Q: What does PBEsol give for a 2D form of BiSbS3?
A: The electron effective mass m* is 0.15 m_e.

Q: What does PBEsol give for β-TeO3 (remark: doubtful)?
A: The computed minimum vertical band gap is 1.359 eV.

Q: What does GW (G₀W₀@PBE) give for cubic WO3?
A: The computed VBM–CBM gap is 0.89 eV.
As measured, WO3 (monoclinic) has a band gap of 2.6 eV (approximate value).

Task: estimate the PBEsol result for Zr2TiSnTe8 (#10).
Answer: electronic density of states near the Fermi level (within about 0.4 eV) 0.434 states/eV per atom

Task: estimate the MACE-MPA-0 (machine-learned potential) result for InAlBN3 (P3m1) (remark: doubtful: the cell is unstable against strain in DFT).
Answer: elastic modulus C11 180.2 GPa, elastic modulus C12 221.3 GPa, elastic modulus C13 82.92 GPa, elastic modulus C33 377.0 GPa and elastic modulus C44 53.25 GPa

Task: estimate the PBE result for hexagonal close-packed Mg (P = 0.5 GPa).
Answer: volume 22.6 A^3/atom
Experiment gives Mg (P63/mmc) at ambient pressure a volume of 23.79 Å³/atom (diffraction).

Task: estimate the PBEsol result for a sheet of NaSbSeTe (-1.2% uniaxial strain along a shortest lattice vector).
Answer: ionization energy 4.63 eV

Task: estimate the PET-OMat-S (machine-learned potential) result for 4H-Cu (#194).
Answer: volume 11.8 A^3/atom
Experimentally, Cu (Fm-3m) has a volume of 11.58 Å³/atom (diffraction).

Q: What does HSE06@PBE give for ordered Hf0.5Zr0.5O2 (#115) (P = 12 GPa)?
A: The computed VBM–CBM gap is 6.23 eV.

Q: What does PW91 give for wurtzite Si0.5Ge0.5 (uniaxial strain ∥ [1-100]: -1.5%)?
A: The computed VBM–CBM gap is 0.29 eV.
Experimentally, Si0.5Ge0.5 (alloy, amorphous) has an optical gap of 1.43 eV (film, hydrogenated a-Si,Ge:H, about 50 at.% Ge, magnetron sputtered, Tauc plot).

Q: What does LDA give for LiSbO2 (#99) (uniaxial strain ∥ [110]: +1.6%, transverse dimensions constant)?
A: The computed VBM–CBM gap is 1.33 eV.

Q: What does LDA (VWN) give for CeCo2Ge2 (I4/mmm) (remark: doubtful)?
A: The electronic density of states near the Fermi level (within about 0.2 eV) is 1.586 states/eV per atom.

Q: What does PBE give for BaSrAl7Ge (#99) (+1% (001) biaxial strain)?
A: The strain component in the direction normal to (001) is -0.708 %.

Q: What does MACE-MPA-0 (machine-learned potential) give for YInGa2Al2N6 (#8)?
A: The volume is 13.0 A^3/atom.

Task: estimate the PBEsol result for ZrTiSi2 (Pm).
Answer: formation energy -0.91 eV atom⁻¹

Q: What does SevenNet-0 (machine-learned potential) give for VMnZnAl9 (#187)?
A: The volume is 15.5 A^3/atom.